Simulation summary

## famatinite-type In0.75Ga0.25As
r²SCAN+rVV10 results
computed band gap: 0.28 eV
experiment: In0.75Ga0.25As (alloy, F-43m): band gap = 0.57 eV (12 K, band-to-band photoluminescence peak)

## α-SrAl2O4
HSE06 results
computed band gap: 5.95 eV
experiment: band gap = 6.5 eV

## KAg2AsO4 (I-42m, #121)
HSE06 results
computed band gap: 1.79 eV

## LiBiO3 (R-3)
HSE06 results
computed band gap: 2.88 eV
experiment: LiBiO3 (Pccn): band gap = 1.63 eV

## BaZn2O3 (Immm, #71)
evGW0 results
computed band gap: 3.86 eV

## Pb2UO5 (C2/c, #15)
HSE06 results
computed band gap: 3.07 eV

## Ba7SrTi8O24 (I4mm)
HSE06 results
computed band gap: 3.32 eV

## La6BiSe3 (P21/m, #11)
r2SCAN results
computed band gap: 0.00 eV

## RbAlO2 (Fd-3m, #227)
r2SCAN results
computed band gap: 4.26 eV

## Sc10Se19 (P42/n, #86)
r²SCANh results
computed band gap: 0.52 eV

## SrSeO3 (P21/m, #11)
HSE06 results
computed band gap: 5.22 eV

## Ca2CuGe2 (C2/m)
r²SCAN+rVV10 results
computed band gap: 0.00 eV

## K2AsH (Cmcm, #63)
r2SCAN results
computed band gap: 1.48 eV

## Ta4In (C2/m)
r2SCAN results
computed band gap: 0.00 eV

## layered LiRhO2
r²SCAN+rVV10 results
computed band gap: 1.85 eV

## Cu3In2 (P-3m1, #164)
r2SCAN results
computed band gap: 0.00 eV